Computed values

Au-Cu-Sn compound AuCu3Sn4 (C2/m, No. 12) by LDA (remark: doubtful: it includes the strain energy of another functional's geometry) -> E_f -0.11 eV atom⁻¹
magnesium zinc oxide MgZnO2 (P3m1, No. 156), P3m1-ordered, unlike-pair fraction 33% by vdW-DF-C09 -> calculated bandgap 1.69 eV; vs experimental value: Mg0.5Zn0.5O (alloy): band gap 4.5 eV (film)
wurtzite CdTe (P63mc) by PET-OMat-S (machine-learned potential) -> arithmetic mean of the Voigt and Reuss shear moduli 12.80 GPa, isotropic Young's modulus in the Voigt–Reuss–Hill (VRH) scheme 33.91 GPa, c11 50.97 GPa, c12 26.74 GPa, c13 19.30 GPa, c33 57.92 GPa; vs experimental value: CdTe (F-43m): shear modulus 14.2 GPa; CdTe (zincblende, F-43m): Young's modulus 37 GPa
MgCd5Se5Te (Cm, No. 8) by PET-MAD-S 1.6 (machine-learned potential) -> V/N 29.4 Å^3/atom
gallium aluminum nitride GaAl2N3 (P3m1, No. 156), biaxial ε∥ = -3%, (0001) plane by PBE -> cell length a 3.063 angstrom, cell length c 15.52 angstrom, mass density 4.364 g/cm3, mean distance to the closest neighbouring atom 1.888 angstrom, d_min(Ga–first shell) 1.909 angstrom, longest Ga–X distance (X = first-shell neighbor) 1.973 angstrom
Tl3Ga3Se4Te2, isolated sheet by PBE (remark: doubtful) -> E_vac − E_VBM 5.71 eV
Mg-Cd compound MgCd (Pm-3m, No. 221) by r²SCAN (remark: without LO-TO splitting) -> highest-frequency Γ mode without LO–TO splitting 186 cm⁻¹
Sr2Ca2As2O (Cmm2), +2% biaxial strain in the (100) plane by r²SCAN -> calculated bandgap 1.65 eV
HfZrN2 (P4/mmm), +2% biaxial strain in the (100) plane by vdW-DF-C09 -> N(E) within ~0.2 eV of EF 0.300 states/eV per atom, mean magnitude of the group velocity on the Fermi surface 10.32 10⁵ m/s
Mo2SeTe3 (P3m1, No. 156), biaxial ε∥ = -0.75%, (0001) plane by PBE+D3(BJ) -> ε⊥ (normal to the (0001) plane) 0.344 %
ε-silver vanadium oxide (C2/m, No. 12), under uniaxial strain of +3% in the [001] direction by PBE -> V/N 12.7 Å^3/atom; vs experimental value: unstrained Ag2V4O11 (C2/m): volume 12.13 Å³/atom (diffraction)
corundum-type gallium oxide, ε = +2% along [0001], all other strain components zero by PET-OMAD-S (machine-learned potential) -> strain energy Es 3.936 meV/atom, applied uniaxial stress (σ > 0 for tension) 6.380 GPa
Sc2CF2 (P-3m1, No. 164) by SevenNet-l3i5 (machine-learned potential) -> E_f -2.44 eV atom⁻¹
lithium copper lead nitride LiCuPbN2 (P-4m2, No. 115) by PBEsol -> cell length a 3.741 angstrom, cell length c 4.573 angstrom, mass density 7.931 g/cm3, mean distance to the closest neighbouring atom 2.182 angstrom, d_min(Li–first shell) 2.260 angstrom, longest Li–X distance (X = first-shell neighbor) 2.287 angstrom
Ti4CN3 (Pm-3m, No. 221), 10 GPa by r²SCAN -> V/N 9.3 Å^3/atom
IrRuGeSi (Pmn21, No. 31) by PET-OMat-S (machine-learned potential) (remark: without LO-TO splitting) -> highest-frequency Γ mode without LO–TO splitting 384 cm⁻¹